* tetragonal Na$_{3}$WO$_{4}$Cl (P4/nmm): PBEsol heat of formation -2.10 eV/atom
* trigonal CaZn$_{2}$P$_{2}$ (P$\bar{3}$m1): HSE06+D3 computed band gap 1.49 eV
* cubic CdO (Fm$\bar{3}$m): r2SCAN longitudinal velocity of sound 5.19 km/s, transverse sound velocity 2.56 km/s, T$_{D}$ 363 K [measured: Debye temperature 255 K (NaCl structure, diffraction, neutral-atom scattering factors, X-ray Debye-Waller factors)]
* tetragonal TlInTe$_{2}$, after r2SCAN+rVV10 structural relaxation: G₀W₀@HSE06 computed band gap 1.26 eV [measured: band gap 0.86 eV (indirect)]
* Ruddlesden-Popper Ba$_{3}$Zr$_{2}$S$_{7}$ (P4$_{2}$/mnm), after r2SCAN+rVV10 structural relaxation: PBEsol-1/2 computed band gap 1.85 eV [measured: band gap 1.28 eV (single crystal, 295 K, photoluminescence peak)]
* alpha-MnSO$_{4}$: RPBE (remark: in its own antiferromagnetic order) magnetic moment per atom 0.00 μ_B/atom
* covellite CuS: PBEsol (remark: the same as without the splitting, since it is a metal in PBEsol) highest zone-center phonon frequency with LO-TO splitting 447 cm⁻¹
* triclinic LiSrAl$_{3}$N$_{4}$ (P$\bar{1}$): r2SCAN heat of formation -1.37 eV/atom
* FePS3 (C2/m): vdW-DF3-opt2 (remark: without LO-TO splitting) highest Γ-point phonon frequency 506 cm⁻¹ [measured: highest zone-centre phonon 579 cm⁻¹ (single crystal, 295 K, Raman)]
* B1 HfC: PBE heat of formation -0.92 eV/atom [measured: formation enthalpy -208 kJ/mol (NaCl-type)]
* monoclinic Ba$_{6}$SbB$_{3}$S$_{12}$ (P2$_{1}$/c): r2SCAN, corrected for spin-orbit coupling heat of formation -1.64 eV/atom
* monoclinic Ca$_{4}$GdO(BO$_{3}$)$_{3}$ (Cm): r2SCAN+D3 cell parameter a 8.051 angstrom, unit-cell edge length b 15.937 angstrom, unit-cell parameter c 3.538 angstrom, ∠(a, c) 101.27 ° [measured: a = 8.105, b = 16.032, c = 3.56 Å (295 K, powder XRD, on the paper's own axes)]